DFT results

Q: What does PBEsol give for ordered W<sub>1.5</sub>Mo<sub>1.5</sub>Ru (P-4m2) (remark: without LO-TO splitting)?
A: The top optical phonon is 265 cm-1.

Q: What does PET-OMat-S (machine-learned potential) give for NiAs-type PdTe (-1.2% uniaxial strain along [1-100]) (remark: without LO-TO splitting)?
A: The top optical phonon is 165 cm-1.

Task: estimate the PET-OMAD-S (machine-learned potential) result for AlGa<sub>2</sub>N<sub>2</sub>Sb (Cm) (remark: without LO-TO splitting).
Answer: top optical phonon 698 cm-1

Task: estimate the PBEsol result for AlInGa2P3As (Cm) (remark: without LO-TO splitting).
Answer: top optical phonon 435 cm-1

Q: What does PET-MAD-S 1.6 (machine-learned potential) give for Ag<sub>4</sub>CaP<sub>2</sub> (Cmmm) (-0.8% biaxial strain in the (001) plane) (remark: without LO-TO splitting)?
A: The top optical phonon is 363 cm-1.

Task: estimate the PET-MAD-S 1.6 (machine-learned potential) result for GaIn<sub>5</sub>As<sub>3</sub>P<sub>3</sub> (P3m1) (remark: without LO-TO splitting).
Answer: top optical phonon 332 cm-1

Q: What does PET-OMAD-S (machine-learned potential) give for TaVO<sub>5</sub> (C2/c) (remark: without LO-TO splitting)?
A: The top optical phonon is 996 cm-1.

Task: estimate the r2SCAN result for AlGaS<sub>3</sub> (Cc) (remark: without LO-TO splitting).
Answer: top optical phonon 502 cm-1

Task: estimate the PBEsol result for Mg<sub>2</sub>SrN<sub>2</sub> (P-3m1) (+2% biaxial strain in the (0001) plane) (remark: without LO-TO splitting).
Answer: top optical phonon 477 cm-1

Q: What does HSE06 give for NiAs-type TiSe (+2% biaxial strain in the (11-20) plane) (remark: without LO-TO splitting)?
A: The top optical phonon is 266 cm-1.

Q: What does LDA give for Ga<sub>2</sub>Zr (P6/mmm) (+3% shear strain between [0001] and [11-20]) (remark: without LO-TO splitting)?
A: The top optical phonon is 310 cm-1.

Task: estimate the r2SCAN result for tetragonal NbSbP₂O₁₀ (No. 99) (+1.6% (001) biaxial strain) (remark: without LO-TO splitting).
Answer: top optical phonon 1129 cm-1

Task: estimate the HSE06 result for CoCu5 (Cmmm) (remark: without LO-TO splitting).
Answer: top optical phonon 243 cm-1

Q: What does PBEsol give for ZnAgCuSiSTe<sub>3</sub> (P1) (+1.6% biaxial strain in the (001) plane, other dimensions held) (remark: without LO-TO splitting)?
A: The top optical phonon is 403 cm-1.

Q: What does PET-OMAD-S (machine-learned potential) give for AlZn<sub>2</sub>Ti (P4/mmm) (remark: without LO-TO splitting)?
A: The top optical phonon is 330 cm-1.

Q: What does r2SCAN give for delafossite CuYO<sub>2</sub> (R-3m) (-1% biaxial strain in the (11-20) plane) (remark: without LO-TO splitting)?
A: The top optical phonon is 696 cm-1.

Q: What does PBEsol give for Ca<sub>3</sub>BN<sub>3</sub> (P4/mmm) (remark: without LO-TO splitting)?
A: The top optical phonon is 1695 cm-1.

Task: estimate the MACE-MPA-0 (machine-learned potential) result for In<sub>4</sub>HgP<sub>4</sub>Se (R3m) (remark: without LO-TO splitting).
Answer: top optical phonon 326 cm-1

Q: What does LDA give for AlGaHgS<sub>3</sub>Se (P1) (remark: without LO-TO splitting)?
A: The top optical phonon is 442 cm-1.

Task: estimate the PBEsol result for AlGa<sub>3</sub>AsSb<sub>3</sub> (P3m1) (-3% uniaxial strain along [11-20]) (remark: without LO-TO splitting).
Answer: top optical phonon 330 cm-1

Q: What does r2SCAN+D3(BJ) give for PtZrS<sub>2</sub>Se<sub>2</sub> (P-3m1) (remark: without LO-TO splitting)?
A: The top optical phonon is 337 cm-1.

Task: estimate the rVV10 result for ordered ReS₁.₂₅Se₀.₇₅ (P3m1, No. 156) (remark: without LO-TO splitting).
Answer: top optical phonon 346 cm-1

Q: What does r2SCAN give for Cd<sub>2</sub>RbCsAs<sub>2</sub> (P-3m1) (remark: without LO-TO splitting)?
A: The top optical phonon is 190 cm-1.

Task: estimate the HSE06 result for CuInO2 (R-3m) (on the lattice of CuTlO2) (remark: without LO-TO splitting).
Answer: top optical phonon 606 cm-1
When unstrained CuInO2 (3-layer polytype, R-3m) is measured, the highest zone-centre phonon is 678 cm⁻¹ (powder, Raman).